MACE-MPA-0 (machine-learned potential) run on InAu2Sn (F-43m, #216) (remark: without LO-TO splitting) finished: highest zone-center phonon frequency = 96 cm⁻¹
PBE run on carbon (C), isolated sheet, +3.2% biaxial strain in its plane (remark: without LO-TO splitting) finished: highest zone-center phonon frequency = 1384 cm⁻¹
PBE run on ordered Sn0.375Si0.625 (P-43m, #215) (remark: without LO-TO splitting) finished: highest zone-center phonon frequency = 411 cm⁻¹
PBEsol run on wurtzite cadmium selenide, -0.8% biaxial strain in the (11-20) plane (remark: without LO-TO splitting) finished: highest zone-center phonon frequency = 188 cm⁻¹
rev-vdW-DF2 run on MoSeTe (R3m, #160) (remark: without LO-TO splitting) finished: highest zone-center phonon frequency = 309 cm⁻¹
PBE run on ordered Mg0.5Cd0.5S (R-3m, #166), at 12 GPa (remark: without LO-TO splitting) finished: highest zone-center phonon frequency = 322 cm⁻¹
MACE-MPA-0 (machine-learned potential) run on germanium dioxide (GeO2) (P6422, #181), on the lattice of TiO2 (remark: without LO-TO splitting) finished: highest zone-center phonon frequency = 789 cm⁻¹ [measured: unstrained GeO2 (rutile-type, P42/mnm): highest zone-centre phonon 873 cm⁻¹ (300 K, micro-Raman spectroscopy)]
MACE-MPA-0 (machine-learned potential) run on NiRuCuAl (F-43m, #216) (remark: without LO-TO splitting) finished: highest zone-center phonon frequency = 279 cm⁻¹
MACE-MPA-0+D3(BJ) (machine-learned potential) run on low cristobalite (silica), +1.5% shear strain between [110] and [001] (remark: without LO-TO splitting) finished: highest zone-center phonon frequency = 1145 cm⁻¹ [measured: unstrained SiO2 (P41212): highest zone-centre phonon 1196 cm⁻¹ (powder, infrared spectroscopy)]
PET-OMat-S (machine-learned potential) run on ordered Sc0.75Al0.25N (C2/m, #12), -1.6% biaxial strain in the (001) plane (remark: without LO-TO splitting) finished: highest zone-center phonon frequency = 675 cm⁻¹
PBE run on strontium selenide (SrSe) (Fm-3m, #225), on the lattice of CaSe (remark: without LO-TO splitting) finished: highest zone-center phonon frequency = 179 cm⁻¹ [measured: unstrained SrSe (Fm-3m): zone-centre TO phonon 141 cm⁻¹]
SevenNet-l3i5 (machine-learned potential) run on ordered CoPtGe0.5Si1.5 (Pm, #6) (remark: without LO-TO splitting) finished: highest zone-center phonon frequency = 370 cm⁻¹
PET-OMat-S (machine-learned potential) run on MAB phase Mo2AlB2 (Cmmm) (remark: without LO-TO splitting) finished: highest zone-center phonon frequency = 727 cm⁻¹
SevenNet-0 (machine-learned potential) run on LaNdCrO4 (I4mm, #107) (remark: without LO-TO splitting) finished: highest zone-center phonon frequency = 514 cm⁻¹
PET-OMat-S (machine-learned potential) run on SrAsFeCrO6 (R3, #146) (remark: without LO-TO splitting) finished: highest zone-center phonon frequency = 709 cm⁻¹
PBEsol run on tausonite (strontium titanate) (remark: without LO-TO splitting) finished: highest zone-center phonon frequency = 533 cm⁻¹ [measured: highest zone-centre phonon 546 cm⁻¹ (cubic perovskite, earlier experimental reports)]